- orthorhombic W₂Ti (space group Fmmm): r2SCAN meta-GGA volume 16.0 Å³ per atom
- trigonal Ge₂Sb₂Te₅: r2SCAN meta-GGA (remark: doubtful: it includes the strain energy of another functional's geometry) energy of formation -0.06 eV per atom [expt.: formation enthalpy -96.16 kJ/mol (layered tetradymite-like, 298 K, silver-saturated, extrapolated from 455-505 K, EMF of galvanic cells)]
- cristobalite-type BAsO₄, (110) plane strained biaxially by +1%: DFT (PBEsol) lowest optical phonon at the zone centre (negative if imaginary) 196.1 cm⁻¹, mean electronic relative permittivity 3.078, long-wavelength refractive index (mean over directions) 1.754 [expt.: unstrained BAsO4 (tetragonal, I-4): refractive index 1.68 (at 589 nm)]
- orthorhombic AlIn₂As₂Sb (space group Imm2): DFT (PBEsol) longest distance from Sb to its first shell of neighbours 2.774 Å
- orthorhombic Al₄Cu₂NiPt (space group Pmmm), (001) plane strained biaxially by +1%: MACE-MPA-0 (machine-learned potential) (remark: doubtful: it relaxed to a cell whose proportions differ from the given one's by over 8%) energy relative to the unstrained cell 1.089 meV/atom, mean in-plane stress, positive in tension 1.340 GPa
- trigonal AlGaY₄As₆ (space group P3m1): DFT (PBE) mean electron mass 0.11 electron masses
- BiSb3Te6 (space group R3m), -0.5% uniaxial strain along [1-100]: PBE+D3(BJ) lattice constant a 4.285 Å, lattice constant c 60.07 Å, density 6.966 g/cm³, mean distance to the nearest neighbour 3.045 Å, shortest distance from Bi to its first shell of neighbours 3.056 Å, longest distance from Bi to its first shell of neighbours 3.229 Å
- HfSnS4, sheet: DFT-LDA (remark: doubtful: the gap is so narrow that the bands may be crossed or inverted) calculated smallest direct gap 0.730 eV
- hexagonal Hg₂La (space group P6/mmm): r2SCAN+D4 density of states within about 0.2 eV of the Fermi level 0.712 states/eV per atom, mean Fermi velocity 5.328 10⁵ m/s
- AlB2-type LuSi₂: DFT (PBE) volume 18.3 Å³ per atom [expt.: volume 16.44 Å³/atom (diffraction)]
- cubic AuPdAl₂ (space group Fm3̄m): r2SCAN+rVV10 volume 14.9 Å³ per atom
- Zr10Sn7 (space group P-31m): SCAN density of states within about 0.4 eV of the Fermi level 0.611 states/eV per atom
- tetragonal Ga₄P₃As (space group P4̄m2), in the In₄P₃As lattice: HSE06 hybrid DFT calculated band gap 0.18 eV [expt.: GaP0.75As0.25 (alloy, F-43m): band gap 2.12 eV (300 K, indirect, single-crystal epitaxial film, optical measurement)]
- monoclinic Sn₂SiS₄ (space group P2₁/c), +1.5% [010] uniaxial strain: rev-vdW-DF2 longest distance from Sn to its first shell of neighbours 2.839 Å, mean transverse strain -0.429 %
- tetragonal Hf₂Sr₂O₅Te (space group I422), at p = 2 GPa: r2SCAN meta-GGA mean electron mass 0.70 electron masses
- CdZn5S5Se (space group P3m1), +0.8% biaxial strain in the (10-10) plane: DFT (PBE) calculated band gap 1.11 eV